Calculations on Tl2CdBr8 (space group P-3) with DFT-r2SCAN yield a DOS effective mass of electrons m_de of 0.31 m₀, an effective electron mass m_n* in the direction of lowest mass of 0.32 m₀, a largest principal value of the conduction-band effective mass tensor of 0.33 m₀, a splitting between the lowest and next conduction bands at the conduction band minimum of 0.72 eV, a density of states effective mass of holes m_dh of 12.71 m₀ and a hole effective mass in the lightest direction of 8.35 m₀.

Calculations on beta-CuI (space group #164) with a calculation of effective masses (r²SCAN on HSE06's structure, without spin-orbit coupling) yield an average effective mass of holes of 2.33 m₀, a DOS effective mass of electrons m_de of 0.28 m₀, an effective electron mass m_n* in the direction of lowest mass of 0.27 m₀, a largest principal value of the conduction-band effective mass tensor of 0.30 m₀, a splitting between the lowest and next conduction bands at the conduction band minimum of 0.87 eV and a density of states effective mass of holes m_dh of 4.67 m₀. In the lab, CuI (F-43m) shows a hole mass of 1.4 m_e (from emission band temperature shift, exciton-electron collision emission) and an electron mass of 0.3 m_e (quoted handbook value).

With r²SCAN, for the best-conducting or the mean polarisation, we obtain for Lu6NiCu5Si6 (space group #189) (remark: above a zero of ε1 at 0.53 eV that is too damped to count) a lowest plasmon energy for the most conductive or the average polarisation of 16.29 eV.

With DFT-r2SCAN, we obtain for InTe (space group #160) an electron band mass of 0.14 m₀. Experiment gives InTe (tetragonal, I4/mcm) an electron mass of 0.09 m_e.

Calculations on Y5Ru2 (space group C2/c) with DFT-PBE yield a magnetization M of 0.0 μB per atom.

Calculations on Zr2NCl2 (space group #164) with DFT-r2SCAN yield a mean atomic volume of 19 A^3/atom.

Calculations on Rb4Ta3SbO12 (space group #166) with DFT-r2SCAN yield an optical permittivity ε_opt of 3.95, a min ω_opt(Γ) of 10 cm-1, a highest Γ-point phonon frequency including LO–TO splitting of 853 cm-1 and a mean polar phonon frequency of 62 cm-1.

Calculations on Y2IrH2 (space group #139) with DFT-PBEsol yield a ρ(300 K) of 9 μΩ-cm.